- AuI (space group No. 138): r2SCAN+D4 m*_DOS,e 1.37 m₀, smallest vertical gap to the next band up among states near the conduction band edge 0.00 eV, smallest principal value of the conduction-band effective mass tensor 0.42 m₀, electron effective mass in the heaviest direction 0.57 m₀, interband spacing to the next-higher band at the electron band edge 0.09 eV, valence-band DOS effective mass 1.22 m₀
- alpha-BaAlF5: r2SCAN ρ_calc 4.59 g/cm^3, decomposition energy (negative if stable) -6 meV per atom, crystal binding energy relative to isolated atoms 5.50 eV per atom [expt.: density 4.53 g/cm³ (α, orthorhombic, powder)]
- Ca2ZnGe2 (space group No. 127): r2SCAN ρ_calc 4.31 g/cm^3, crystal binding energy relative to isolated atoms 3.21 eV per atom, density of states at the Fermi level 0.313 per eV per atom
- ringwoodite (Mg2SiO4): r2SCAN conduction-band effective mass 0.41 m₀
- NaPa3O8 (space group No. 139): HSE06 computed smallest direct gap 4.23 eV
- K2AuSb (space group Cmcm), temperature: 600, doping: 19: a relaxation time of 10 fs in PBEsol maximum n-type power factor at 600 K (τ = 10 fs) 15.5 μW/(cm K²), p-type power factor maximised over carrier concentration at 600 K for a 10 fs scattering time 29.2 μW/(cm K²)
- Cd3Sb2S4Br4 (space group No. 12): r2SCAN+D4 smallest separation ΔE_min to the next band for near-edge hole states 0.01 eV, m_h* along the lightest direction 1.90 m₀, maximum eigenvalue of the hole effective-mass tensor 30.05 m₀, energy separation to the next band at the valence band maximum 0.33 eV
- alpha-NaFeO2-type SrHfN2: r2SCAN+rVV10 formation enthalpy -1.68 eV per atom
- Sc2BiAs (space group P63/mmc): r2SCAN formation enthalpy -1.21 eV per atom
- Nd2Ti2O7 (space group No. 14): r2SCAN (remark: 4f moments left out) magnetization M 0.00 μB per atom
- Li2IrPd (space group No. 187): r2SCAN magnetization M 0.00 μB per atom
- NaSrBiF6 (space group No. 143): at 0 K, r2SCAN maximum clamped Pockels coefficient r^S 32.33 pm/V, maximum clamped electro-optic figure of merit n³r 147.1 pm/V, maximum clamped n³r/ε (ε along the applied field) 3.10 pm/V
- Cs2SiF6 (space group Fm-3m): r2SCAN (remark: without LO-TO splitting) highest optical phonon frequency at Γ 718 cm-1 [expt.: highest zone-centre phonon 723 cm⁻¹ (powder, infrared absorption in Nujol mull)]
- Li2HgO2 (space group No. 139): r2SCAN ρ_calc 5.86 g/cm^3, decomposition energy (negative if stable) -128 meV per atom, crystal binding energy relative to isolated atoms 3.34 eV per atom
- BaYTe2 (space group R-3m): r2SCAN+rVV10 lowest of the three principal plasma energies 3.54 eV, solar-weighted absorptance of a planar surface 63 %, plasmonic figure of merit −ε′/ε″ at 800 nm 0.14
- Cs2CuSbCl6 (space group Fm-3m): r2SCAN+rVV10 maximum eigenvalue of the hole effective-mass tensor 0.46 m₀, energy separation to the next band at the valence band maximum 0.61 eV, smallest vertical gap to the next band up among states near the conduction band edge 1.89 eV, smallest separation ΔE_min to the next band for near-edge hole states 0.51 eV, highest conduction- or valence-band effective mass m* in any direction 0.46 m₀, maximum DOS mass m_d* of the two carrier types 1.23 m₀
- BaCaSn (space group No. 62): r2SCAN+rVV10 volume 37.5 Å³/atom
- SrLaCuS3 (space group No. 62): a calculation of effective masses (r2SCAN on HSE06's structure, without spin-orbit coupling) splitting between the spin-up and spin-down valence band maxima 0.00 eV, average effective mass of the heavier carrier (r2SCAN) 1.11 m₀
- Na2HfO3 (space group No. 12): r2SCAN+rVV10 volume 12.1 Å³/atom
- PtIn (space group No. 191): r2SCAN+rVV10 ρ_calc 12.70 g/cm^3, decomposition energy (negative if stable) 19 meV per atom, crystal binding energy relative to isolated atoms 4.96 eV per atom, density of states at the Fermi level 0.23 per eV per atom
- BiGaO3 (space group No. 36), spin polarization neglected: HSE06 volume 15.4 Å³/atom
- PaZn3 (space group P63/mmc): r2SCAN electron-phonon resistivity at room temperature along the direction of highest conductivity 52.50 uOhm cm
- AlSiTe3 (space group No. 148): r2SCAN computed Kane energy at the minimum direct band gap 0.16 eV, computed offset of the absorption edge above E_g 0.24 eV
- CsPdTe2 (space group No. 64): r2SCAN+rVV10 ρ_calc 5.65 g/cm^3, decomposition energy (negative if stable) 36 meV per atom, crystal binding energy relative to isolated atoms 3.29 eV per atom
- BaTl2Bi (space group No. 225): PBEsol formation enthalpy -0.40 eV per atom
- ordered GeTe0.5Se0.5 (space group No. 8): r2SCAN magnetization M 0.00 μB per atom
- Pb5Re2O12 (space group No. 2): r2SCAN+rVV10 magnetization M 0.00 μB per atom
- Li2GaGe (space group No. 225): PBE volume 15.5 Å³/atom
- SrB6O10 (space group No. 8): r2SCAN+rVV10 (remark: without LO-TO splitting) highest optical phonon frequency at Γ 1463 cm-1
- PoTe (space group No. 123): r2SCAN+rVV10 ρ_calc 8.16 g/cm^3, decomposition energy (negative if stable) 52 meV per atom, crystal binding energy relative to isolated atoms 2.43 eV per atom, density of states at the Fermi level 0.56 per eV per atom
- RbGeF3 (space group No. 38): r2SCAN (remark: without LO-TO splitting) highest optical phonon frequency at Γ 493 cm-1
- CdAsP (space group No. 24): r2SCAN+rVV10 ρ_calc 5.17 g/cm^3, decomposition energy (negative if stable) 24 meV per atom, crystal binding energy relative to isolated atoms 2.78 eV per atom